At the PBE level, the (11-20) surface plane of HgCdSe2 (space group No. 156) (6.5-Å-thick slab) shows an electron affinity of 3.86 eV. At the PBEsol level, SnSiGe2 (space group No. 156) shows a lattice constant a of 4.103 Å and a lattice constant c of 20.38 Å. At the HSEsol level, CuNaO2 (space group No. 12) shows a calculated band gap of 2.38 eV. At the MEAM (force field) level, FeCo (space group No. 187) shows a volume of 11.4 Å³ per atom. Measurements on FeCo (Pm-3m) find a volume of 11.66 Å³/atom (diffraction). According to PBE, a 2D sheet of GaS has a calculated band gap of 2.34 eV. According to PBE0@PBE, the (11-20) surface of Li4PCl (space group R-3m) (10.5 Å film) has a calculated band gap of 2.69 eV. According to PBE, M'-TaYO4 (space group No. 13) has a shortest distance between two atoms of 1.877 Å. According to r2SCAN+SOC, CsLaZnTe3 (space group Cmcm) has a calculated band gap of 1.77 eV. In experiments on it, the band gap is 2.12 eV (orthorhombic, approximate). At the PBE level, the (1 0 0) surface plane of Mg3NP (space group No. 62) (5.9-Å-thick slab) shows a mean distance to the nearest neighbour of 2.131 Å, a distance between the film's outermost nuclei of 4.710 Å and a shortest distance between two atoms of 1.998 Å. At the MACE-MPA-0 (machine-learned potential) level, the point defect Au_Mg in HfMgSi2O7 (space group No. 5) (1 out of 4) shows a substitution energy of 6.75 eV. According to HSE06@PBE, the (11-20) surface plane of Pb3SSeTe (space group No. 156) (8.6-Å-thick slab) has an electron affinity of 3.45 eV. According to PBEsol, Ga3AlO6 (space group No. 8) has a volume of 10.2 Å³ per atom. At the PBE+D3(BJ) level, the neutral point defect Va_Se (site 4 of 6) in TaHfSe3Te (space group No. 6) (24-atom cell, μi = μi(pure element)) shows a formation energy of 3.66 eV. At the HSE03 level, a slab cut parallel to the (110) plane of TiO2 (~10 Å thick, outermost O replaced by Se) (remark: doubtful: this k-mesh is coarse for a metal) shows a work function of 5.56 eV. At the PBEsol level, Hf substituting for Sc in C15 ScAl2 (space group Fd-3m) (12.5% Hf) shows a density of states within about 0.4 eV of the Fermi level of 0.508 states/eV per atom. At the LDA level, the (010) surface of Ni2GeSi (space group Pmc21) (11.5 Å film) shows a work function of 4.68 eV. According to MS2, BiSeBr (space group Pnma) has a hole mass (harmonic mean over directions) of 1.272 m_e. According to PBEsol, Zn2SeTe (space group No. 115) has a lattice constant a of 4.142 Å and a lattice constant c of 5.830 Å. At the PBEsol level, the point defect Sb_Si (site 2 of 2) in ZrHfSi2O8 (space group No. 119) (1 out of 6) (remark: doubtful) shows a substitution energy of 7.33 eV. According to PBEsol, the (1 0 0) surface plane of GeSi2C2Sn (space group No. 44) (6.2-Å-thick slab) has a mean distance to the nearest neighbour of 1.994 Å, a distance between the film's outermost nuclei of 5.124 Å and a shortest distance between two atoms of 1.775 Å. According to PBEsol, a sheet of Al3In2GaTe3Se3 (remark: doubtful) has an ionization energy of 5.56 eV. At the PBEsol level, Al10InMg (space group No. 12) shows a volume of 17.4 Å³ per atom. According to MS2, CoSbS (space group P213) (remark: doubtful: it includes the strain energy of another functional's geometry) has a formation energy of -0.50 eV per atom. At the PBEsol level, the (0 0 1) surface plane of NaKTe (space group No. 62) (13.9-Å-thick slab) shows an ionization energy of 3.56 eV.